KInSTe (space group Cc) (with the lattice vectors of AgInSTe) was studied in r2SCAN, where its calculated smallest valence-to-conduction band gap at the same k-point equals 1.748 eV.
Within OFR2, AlGa3TiO8 (space group Cm) (at 15 GPa) is found to have a calculated smallest valence-to-conduction band gap at the same k-point of 2.962 eV.
Within HSE06, InAl2N3 (space group Imm2) is found to have a calculated smallest valence-to-conduction band gap at the same k-point of 3.007 eV.
CuPS3 (space group P42/mnm) (uniaxial strain ∥ [001]: +3.6%, transverse dimensions constant) was studied in HSE06, where its calculated smallest valence-to-conduction band gap at the same k-point equals 2.425 eV. When unstrained CuPS3 (P42/mnm) is measured, the band gap is 2.2 eV (298 K, UV-vis diffuse reflectance).